Compound	Space group	Theory	Remark	Calculated band gap [eV]	measured
Ca$_3$Al$_2$Ge$_3$O$_{12}$	I4$_1$/acd	G0W0 with spin-orbit coupling	-	6.45	Ca3Al2Ge3O12 (garnet, Ia-3d): optical gap 6.0 eV (approximate, absorption edge near 210 nm, diffuse reflectance)
2H-MoS2	P63/mmc	DD-RSH-CAM with spin-orbit coupling	-	1.48	-
Rb$_4$BeP$_2$	R-3m	TASK	-	3.29	-
Mn$_2$Co	I4/mmm	r2SCAN	-	0.00	-
Be3CoS4	Pmn21	HSE06	-	3.42	-
ordered Hg$_{0.75}$Zn$_{0.25}$S	P-43m	HSE06	-	1.04	-
rhombohedral lithium niobate	R3c	DD-r2SCANH with spin-orbit coupling	-	5.68	optical gap 3.94 eV (ferroelectric, congruent, UV-VIS absorption)
cadmium titanate	Pmc2$_1$	r2SCANh	-	3.70	CdTiO3 (Pnma): band gap 2.8 eV (powder, diffuse reflectance)
La$_3$Cu$_3$BiSb$_3$	C2	r2SCAN	-	0.41	-
DyHS	P63/mmc	HSE06	4f levels left out	2.60	-
TaIrSi	F-43m	HSE06	-	1.45	-
Hg$_2$TaNbO$_6$	P3	HSE06	-	3.24	-
Y$_3$ScO$_6$	Ia-3	HSE06	-	5.40	-
AlTiNbO6	P42nm	r2SCAN	-	2.34	-
CdZn$_2$Te$_3$	Cc	HSE06	-	1.94	-
HfSnS$_4$	P2/m	HSE06+D3	-	0.69	-
ZrBr2	P63/mmc	HSE06	-	1.08	-
scandium arsenide	P6$_3$/mmc	HSEsol	-	0.00	ScAs (Fm-3m): band gap 0 eV (metallic, no gap)
LaAlN$_2$	I-42d	HSE06	-	3.23	-
AgTe$_4$	C2	HSE06	-	0.66	-
molybdenum trisulfide	Ama2	r2SCAN+rVV10	-	0.91	-
zinc cobaltite	P2/m	HSE06	-	2.96	ZnCo2O4 (Fd-3m): optical gap 2.26 eV (film, optical transmission)
HgSiO$_3$	P6$_3$/m	r2SCAN0	-	5.57	-
ordered Sn$_{0.5}$Ge$_{0.5}$Te	Cm	r2SCANh	-	0.83	-
Cs$_6$Ti$_2$O$_7$	P2$_1$/c	HSE06	-	4.85	-
Mg$_2$Be$_8$Se$_7$S$_3$	P-4m2	HSE06	-	3.47	-
In$_4$S$_3$	Pnma	HSE06	-	1.76	-
ordered In$_{0.5}$Al$_{0.5}$F$_2$	Pnma	HSE06	-	2.97	-
ZnAl$_2$SnN$_4$	P-42m	an optimally tuned hybrid with spin-orbit coupling	-	3.14	-
CdBr	P6$_3$/mmc	HSE06+D3	-	2.32	-
ordered Zr$_{0.5}$Ti$_{0.5}$O$_2$	P2/c	HSE06	-	4.38	Zr0.5Ti0.5O2 (alloy, Pbcn): band gap 3.65 eV (diffuse reflectance at room temperature)
W$_2$Re$_2$CN	P-6m2	r2SCAN	-	0.00	-